DFT results

compound & space group & case & functional & remark & result & experiment \\
\hline
AuRhZnZr & I$\bar{4}$m2, no. 119 & - & DFT (PBEsol) & doubtful & basal-plane resistivity due to electron-phonon scattering at 300 K 37.20 μΩ cm; phonon-induced electrical resistivity in the c direction at 300 K 95.94 μΩ cm; electron-phonon coupling constant λ 0.275; average distance an electron travels between collisions at 300 K 31.30 nm & - \\
At$_2$Cd & R$\bar{3}$m, no. 166 & - & rVV10 & - & C$_{13}$ 11.86 GPa; C$_{33}$ 27.46 GPa; C$_{44}$ 6.08 GPa; ν$_H$ 0.315 & - \\
NbP$_2$Ti & P$\bar{3}$m1, no. 164 & at the lattice parameters of TiWP$_2$ & r2SCAN meta-GGA & - & electron-phonon resistivity at 300 K 26 μΩ cm & - \\
ScSnIO6 & P312 & -1.2% biaxial strain in the (0001) plane & DFT (PBEsol) & without LO-TO splitting & highest phonon wavenumber at q = 0 (without LO–TO splitting) 619 cm⁻¹ & - \\
C49-titanium disilicide & - & uniaxial [001] strain of +1.5% & DFT-LDA & - & electronic DOS in a window of about ±0.2 eV centered on the Fermi energy 0.263 states/eV per atom; E(ε) − E(0) 2.665 meV atom⁻¹; uniaxial stress (+ tensile, − compressive) 4.123 GPa & - \\
Ge2Bi2S5 & P-3m1 & - & GW (G₀W₀@HSE06) & - & calculated minimum direct band gap 1.035 eV & - \\
CsLiCdTe2 & I-4m2 & - & DD-r2SCANH & - & calculated band gap E$_g$ 3.0 eV & - \\
LaZr2Ir2 & I4/mmm & - & vdW-DF2 & - & formation energy -0.9 eV atom⁻¹ & - \\
Sc2Se2Te & Immm & +1.5% biaxial strain in the (100) plane & GW (G₀W₀@r2SCAN) & - & calculated minimum direct band gap 2.478 eV & - \\
delafossite CuInO2 & R-3m & +1.5% uniaxial strain along [11-20] & HSE06 hybrid DFT & - & average volume per atom 14 Å^3/atom & unstrained CuInO2 (R-3m): volume = 13.60 Å³/atom (diffraction) \\
I$_2$Se$_2$Zr & C2/m, no. 12 & (001)-plane biaxial strain: +1% & HSE06+D3(BJ) & - & calculated band gap E$_g$ 1.8 eV & - \\
Ca$_3$O$_8$Zn$_5$ & P3m1, no. 156 & - & r2SCAN meta-GGA & - & average volume per atom 14 Å^3/atom & - \\
FNa$_3$Te & Pm$\bar{3}$m, no. 221 & at 6 GPa & G0W0+BSE & - & refractive index at 589 nm including excitonic effects 2.137 & - \\
Mo6RhCu & Pm-3 & - & MACE-MPA-0 (machine-learned potential) & - & average volume per atom 15 Å^3/atom & - \\
thortveitite-type Sc2Ge2O7 & C2/m & +0.75% biaxial strain in the (100) plane & DFT (PBEsol) & - & average volume per atom 13 Å^3/atom & - \\
AsBSi$_2$ & I$\bar{4}$2d, no. 122 & - & DFT (PBEsol) & - & incompressibility 111 GPa & - \\
half-Heusler MgPtSn & - & - & r2SCAN meta-GGA & - & average volume per atom 21 Å^3/atom & - \\
B2NP & I-42d & at 1.5 GPa & HSE06 hybrid DFT & - & calculated band gap E$_g$ 3.4 eV & - \\
cubic FeGaMn$_2$ & - & - & r2SCAN meta-GGA & - & electronic DOS in a window of about ±0.2 eV centered on the Fermi energy 0.656 states/eV per atom; average Fermi velocity 2.327 10⁵ m/s; spin polarization P close to the Fermi level 34.44 %; maximum site-projected spin moment 3.318 μB & - \\
ordered InSbS$_{1.5}$Se$_{1.5}$ & R3m, no. 160 & - & DSH & - & calculated minimum direct band gap 1.460 eV & - \\
Mg$_5$O$_6$Zn & P4/mmm, no. 123 & (001)-plane biaxial strain: +3% & PET-MAD-S 1.6 (machine-learned potential) & - & mean phonon thermal conductivity κ$_{ph}$ at a temperature of 300 K 11.65 W/m-K; κ$_L$ (⊥ c, 300 K) 12.18 W/m-K; lattice thermal conductivity in the c direction at 300 K 10.59 W/m-K; orientation-averaged phonon thermal conductivity at 300 K for isotopically pure material 11.91 W/m-K & - \\
MgPb$_6$Se$_7$ & I4/mmm, no. 139 & at the lattice parameters of Pb$_6$CdSe$_7$ & SevenNet-0 (machine-learned potential) & without LO-TO splitting & highest phonon wavenumber at q = 0 (without LO–TO splitting) 251 cm⁻¹ & - \\
CoNbO3 & R-3 & - & r2SCAN meta-GGA & not the ground state & D$_{calc}$ 6.034 g/cm3; mean nearest-neighbour (NN) spacing 1.991 Å; a-axis length 5.292 Å; cell length c 13.61 Å; mean distance between the niobium site and the 6 closest atoms 2.038 Å & - \\
BrCsF$_2$ & R$\bar{3}$m, no. 166 & - & vdW-DF-cx & without LO-TO splitting & highest phonon wavenumber at q = 0 (without LO–TO splitting) 433 cm⁻¹ & - \\
AlNi$_3$Pt$_4$ & I4/mmm, no. 139 & - & HSE06 hybrid DFT & - & average volume per atom 14 Å^3/atom & - \\
Co$_2$La$_2$PbSi & P4mm, no. 99 & - & PBEsol+SOC & - & electronic DOS in a window of about ±0.2 eV centered on the Fermi energy 0.928 states/eV per atom; maximum site-projected spin moment 0.873 μB; largest magnitude of the atomic orbital moment μ$_L$ 0.065 μB & - \\
BaLa$_3$Zn$_2$ & P4mm, no. 99 & - & DFT (PBEsol) & - & incompressibility 28 GPa & - \\
ordered LaZn$_{1.5}$Cd$_{0.5}$ & P$\bar{6}$m2, no. 187 & - & DFT (PBEsol) & - & average volume per atom 23 Å^3/atom & - \\
Pd$_2$PtSc & P4/mmm, no. 123 & at 5 GPa & AM05 & - & calculated band gap E$_g$ 0.0 eV & - \\
AlCuTi$_2$ & Amm2, no. 38 & - & PET-OMAD-S (machine-learned potential) & - & incompressibility 116 GPa & - \\
ordered SrSi$_{1.5}$Ge$_{0.5}$ & Pmm2, no. 25 & - & r2SCAN meta-GGA & - & D$_{calc}$ 3.803 g/cm3; mean nearest-neighbour (NN) spacing 2.695 Å; a-axis length 3.968 Å; length of lattice vector b 4.600 Å; cell length c 7.943 Å; mean distance between the silicon site and the 3 closest atoms 2.441 Å & - \\
LiS$_3$V & P1, no. 1 & - & r2SCAN meta-GGA & - & average volume per atom 23 Å^3/atom & - \\